monoclinic ordered Sn0.25Si0.75O2 (C2) | SevenNet-0 (machine-learned potential) | volume: 16.5 Å³/atom
monoclinic Co3 Ni2 Si10 (C2/m) | DFT-LDA | volume: 12.4 Å³/atom
hexagonal Mo1 N2 Ti1 (P-6m2) | DFT (PBEsol) | volume: 9.6 Å³/atom
monoclinic Cu3 In2 O6 Sc1 (C2/m) | r2SCAN+D3(BJ)-ATM | volume: 13.3 Å³/atom
monoclinic ordered CoGe0.5Si0.5 (P2_1) | MACE-MPA-0 (machine-learned potential) | volume: 11.5 Å³/atom
cubic Co3 Ru1 (Pm-3m) | DFT (PBE) | volume: 11.4 Å³/atom
trigonal ordered Ga0.5Al0.5N (P3m1) | PET-OMat-S+D3(BJ) (machine-learned potential) | volume: 11.0 Å³/atom
orthorhombic ordered Sn0.5Si0.5O2 (Cmmm) | r2SCAN+rVV10 | volume: 9.8 Å³/atom
CoCu (P-3m1) | DFT (PBE) | volume: 11.4 Å³/atom
monoclinic O4 Ti1 V1 (Cm) | r2SCAN meta-GGA | volume: 11.7 Å³/atom
hexagonal close-packed Na | PBEsol+D3(BJ) | volume: 33.1 Å³/atom; vs measured: volume = 37.81 Å³/atom (5 K, diffraction)
monoclinic Ba1 N2 (C2/c) | MACE-MPA-0 (machine-learned potential) | volume: 20.1 Å³/atom; vs measured: volume = 18.37 Å³/atom (295 K, diffraction)
hexagonal NiSe (P6_3/mmc) | PW91 | volume: 15.9 Å³/atom; vs measured: volume = 15.51 Å³/atom (diffraction)
Ba2NiWO6 (Fm-3m) | PET-OMat-S (machine-learned potential) | volume: 13.8 Å³/atom; vs measured: volume = 13.11 Å³/atom (diffraction)
cubic Al1 Co4 O8 Si1 (F-43m) | DFT (PBEsol) | volume: 9.5 Å³/atom
monoclinic Ge2 N4 Sn1 (P2_1/m) | DFT (PBEsol) | volume: 13.7 Å³/atom